{"compound": "Na3Fe3TiO8", "space_group": "P2/m", "method": "PBE+U", "formation energy [eV/atom]": -2.15}
{"compound": "baddeleyite-type TiO2", "space_group": "P2_1/c, monoclinic", "method": "PBEsol", "formation energy [eV/atom]": -3.13, "experiment": "TiO2 (phase not stated): formation enthalpy -944.7 kJ/mol (298 K)"}
{"compound": "RbHg2AsSe", "space_group": "I-4m2", "method": "PBE", "formation energy [eV/atom]": -0.34}
{"compound": "HfTiSi2", "space_group": "Pmc21", "method": "PBEsol", "formation energy [eV/atom]": -0.85}
{"compound": "Co2FeSi", "space_group": "Fm-3m, cubic", "method": "SevenNet-l3i5 (machine-learned potential)", "formation energy [eV/atom]": -0.40, "experiment": "formation enthalpy -154 kJ/mol (powder, 298 K, high-temperature direct synthesis calorimetry)"}
{"compound": "TiNbCrN3", "space_group": "P-3m1, trigonal", "system": "P-3m1 order with 33% unlike pairs", "method": "PET-OMat-S (machine-learned potential)", "formation energy [eV/atom]": -1.05}
{"compound": "Pb2TiSnO6", "space_group": "Amm2, orthorhombic", "method": "PBEsol", "formation energy [eV/atom]": -1.91}
{"compound": "LaAlO3", "space_group": "Imma, orthorhombic", "method": "PBEsol", "formation energy [eV/atom]": -3.42, "experiment": "La2Al2O6 (R-3c): formation enthalpy -3588 kJ/mol (298 K)"}
{"compound": "Mg10TlPb", "space_group": "C2, monoclinic", "method": "r2SCAN", "formation energy [eV/atom]": -0.02}
{"compound": "ScYSi2O7", "space_group": "C2, monoclinic", "method": "SevenNet-l3i5 (machine-learned potential)", "formation energy [eV/atom]": -3.19}
{"compound": "Sr2CuO3", "space_group": "Immm, orthorhombic", "method": "MACE-MPA-0 (machine-learned potential)", "formation energy [eV/atom]": -2.22}
{"compound": "RhGe", "space_group": "P6_3/mmc, hexagonal", "method": "PBE", "formation energy [eV/atom]": -0.46, "experiment": "RhGe (Pnma): formation enthalpy -110 kJ/mol (by direct synthesis calorimetry)"}
{"compound": "TiTaCo6", "space_group": "P4/mmm", "method": "r2SCAN", "remark": "doubtful: it includes the strain energy of another functional's geometry", "formation energy [eV/atom]": -0.07}
{"compound": "MoReSe4", "space_group": "P-6m2, hexagonal", "method": "r2SCAN", "remark": "doubtful: it includes the strain energy of another functional's geometry", "formation energy [eV/atom]": -0.40}
{"compound": "ordered SnCdSe1.5Te0.5", "space_group": "P4/mmm, tetragonal", "method": "LDA", "formation energy [eV/atom]": -0.36}
{"compound": "Ti2AgCu", "space_group": "P4mm, tetragonal", "method": "revTPSS", "remark": "doubtful: it includes the strain energy of another functional's geometry", "formation energy [eV/atom]": -0.08}
{"compound": "ordered In0.5Ga0.25Al0.25As", "space_group": "P-42m, tetragonal", "method": "AM05", "formation energy [eV/atom]": -0.30}
{"compound": "Sn2Pb3Si3", "space_group": "R3m", "method": "PBE", "remark": "doubtful: it includes the strain energy of another functional's geometry", "formation energy [eV/atom]": 0.27}
{"compound": "YLuF6", "space_group": "P2/m, monoclinic", "method": "LAK", "formation energy [eV/atom]": -4.54}
{"compound": "MoSiC2", "space_group": "P3m1, trigonal", "system": "P3m1 order with 12% unlike pairs", "method": "PBEsol", "remark": "doubtful: it includes the strain energy of another functional's geometry", "formation energy [eV/atom]": 0.16}
{"compound": "TaNbRe2", "space_group": "C2/m", "method": "LDA", "remark": "doubtful: it includes the strain energy of another functional's geometry", "formation energy [eV/atom]": -0.14}
{"compound": "CuBiTe2", "space_group": "R-3m, rhombohedral", "method": "PBEsol", "formation energy [eV/atom]": -0.06, "experiment": "CuBiTe2 (phase not stated): formation enthalpy -0.159 eV/atom (298 K, EMF)"}
{"compound": "ordered Hf0.5Ti0.5N", "space_group": "P4/nmm, tetragonal", "method": "PET-MAD-S 1.6 (machine-learned potential)", "formation energy [eV/atom]": -1.94}
{"compound": "TiInN2", "space_group": "P4/mmm", "method": "PET-OMat-S (machine-learned potential)", "formation energy [eV/atom]": -0.46}